Calculated properties

r2SCANh gives Ra₂SiS₄ in P2₁/m, no. 11 a calculated energy gap of 4.36 eV.
HSE06 with spin-orbit coupling gives BiNa₂Cs in Pmmn, no. 59 a calculated energy gap of 0.08 eV.
HSE06 gives Ca₂BaF₆ in P3̄m1, no. 164 a calculated energy gap of 8.78 eV.
HSE06 gives SrCu2As4 in Fddd a calculated energy gap of 0.00 eV.
r²SCAN predicts that WLiCsO₄ in P2/c, no. 13 has a calculated energy gap of 4.08 eV.
r²SCAN gives CdAgSr₂ in Fm3̄m, no. 225 a calculated energy gap of 0.00 eV.
HSE06 gives ZnBaAs₂ in Imm2, no. 44 a calculated energy gap of 0.36 eV.
r²SCAN gives siderite (FeCO₃) a calculated energy gap of 1.10 eV.
r²SCAN predicts that ScCu₂LuS₄ in Pmc2₁, no. 26 has a calculated energy gap of 1.18 eV.
r2SCAN+U predicts that Mn₂Li₃O₅ in P1̄, no. 2 has a calculated energy gap of 1.30 eV.
G0W0 with spin-orbit coupling gives Cs2LuAuBr6 in Fm-3m a calculated energy gap of 3.26 eV.
GW (G0W0@r2SCAN) gives TaMgLaBaO₆ in I4̄, no. 82 (start: r²SCAN) a calculated energy gap of 6.61 eV.
r²SCAN predicts that UYS₂ in R3̄m, no. 166 has a calculated energy gap of 0.00 eV.
r²SCAN gives NaReO3 in Fd-3m a calculated energy gap of 0.00 eV.
HSE06 predicts that LuLiTeSe in P3̄m1, no. 164 has a calculated energy gap of 1.25 eV.
r²SCAN gives Cs₃N₃Se in P4̄2₁m, no. 113 a calculated energy gap of 2.01 eV.
HSE06 gives VTiO₃ in R3̄, no. 148 a calculated energy gap of 1.38 eV.
PBE predicts that BaZnSiO4 in P63 has a calculated energy gap of 3.60 eV.
r²SCAN predicts that MoWSrO₇ in Aem2, no. 39 has a calculated energy gap of 3.91 eV.
r2SCANh predicts that Ta₂Zn₃O₈ in C2/c, no. 15 has a calculated energy gap of 5.29 eV. Experimentally, it has a band gap of 4.5 eV (powder, UV-Vis diffuse reflectance).
HSE06 gives CuLuP₂Se₆ in P31c, no. 159 a calculated energy gap of 2.48 eV.
HSE06 gives AgCs₅As₂ in R3̄m, no. 166 a calculated energy gap of 1.51 eV.
r2SCAN+rVV10 gives β-HgCu₂I₄ in I4̄2m, no. 121 a calculated energy gap of 0.87 eV. In experiments on HgCu2I4 (I-42m), the band gap is 1.96 eV (film, optical measurement).
HSE06 gives Sr2ZrSnO6 in P21/c a calculated energy gap of 5.93 eV.
r²SCAN gives Ag₂Cu₃Tm in R3m, no. 160 (remark: 4f levels left out) a calculated energy gap of 0.00 eV.
r²SCAN predicts that Tl₂SiXeF₆ in I4/mmm, no. 139 has a calculated energy gap of 4.90 eV.
HSE06 gives IrInF₆ in Fm3̄m, no. 225 a calculated energy gap of 2.80 eV.
HSE06 gives LuOCl in R3̄m, no. 166 a calculated energy gap of 6.12 eV.
r2SCANh gives monoclinic HfO₂ in P2₁/c, no. 14 a calculated energy gap of 5.49 eV. When HfO2 (P21/c) is measured, the band gap is 6.0 eV (monoclinic, approximate).
HSE06 predicts that LiGeBO4 in I-4 has a calculated energy gap of 6.79 eV.
HSE06 predicts that AlLuO₃ in R3c, no. 161 has a calculated energy gap of 7.02 eV.
PBE predicts that Bi₂PtCs₂ in Cmcm, no. 63 has a calculated energy gap of 0.42 eV.